Calculated properties

formula, space group, theory, formation energy [eV atom⁻¹], lab value
potassium ferrite, P41212, r²SCAN+U, -1.79, "KFeO2 (Pbca): formation enthalpy = -691 kJ/mol (298 K, thermochemical tables)"
CaMn2PdO6, Cmmm, r²SCAN+U, -1.96, -
RbCdICl2, P4/mbm, r2SCAN meta-GGA, -1.51, -
Cs2Mn3Te4, C222, r²SCAN+rVV10, -0.95, -
zinc disulfate, C2, r2SCAN meta-GGA, -1.38, -
Pb2AuI7, P-1, r²SCAN+rVV10, -0.46, -
Al2SiO5, P-1, r2SCAN meta-GGA, -3.10, "Al2SiO5 (sillimanite, Pnma): formation enthalpy = -2587.8 kJ/mol (298 K)"
NaSrCo2F7, Imma, r2SCAN meta-GGA, -2.91, -
AgPbF6, P-1, r²SCAN+rVV10, -1.80, -
stannite Cu2HgSnS4, -, DFT (PBE), -0.30, -
Gd2OS2, P21/c, r2SCAN meta-GGA, -2.88, -
YHBr2, P63/mmc, DFT (PBE), -1.54, -
GdScBe2Si2, P-3m1, r2SCAN meta-GGA, -0.64, -
FeVReO6, P-421m, r²SCAN+rVV10, -2.04, -
CaMg, Pm-3m, r2SCAN meta-GGA, -0.08, -
Chevrel-phase NaMo6Se8, -, r2SCAN meta-GGA, -0.71, -
K6LaSb3, Cmc21, r²SCAN+rVV10, -0.65, -
Ra4BiAsO, P4/nmm, r2SCAN meta-GGA, -1.57, -
LiLuZnP2, P3m1, r2SCAN meta-GGA, -1.07, -
Cs2Mo2O7, C2/c, r²SCAN+U, -2.12, "Cs2Mo2O7 (alpha, monoclinic, P21/c): formation enthalpy = -2302 kJ/mol (powder, 298.15 K, solution calorimetry)"
NaGe2N3, Imm2, r2SCAN meta-GGA, -0.27, -
LaSeI, P21/c, DFT (PBE), -1.82, -
Ge2W5As2Te10, P3m1, r²SCAN+rVV10, -0.06, -
LiAgCrO4, I-4, DFT (PBE), -1.56, -
ThCuGa, P63/mmc, r2SCAN meta-GGA, -0.45, -
CsCr2F6, Fd-3m, DFT (PBE), -2.63, -
NaLiGeF6, P312, PBE0, -2.85, -
Cr2TiN3, Immm, DFT (PBE), -0.86, -
Sc(CN2)Br, Pmma, r2SCAN meta-GGA, -1.09, -
KCrF2, I4/mcm, r²SCAN+U, -2.21, -
TiV2Ni4Pd3, Cm, r2SCAN meta-GGA, -0.28, -
AcPtSb, P63/mmc, r²SCAN+rVV10, -1.31, -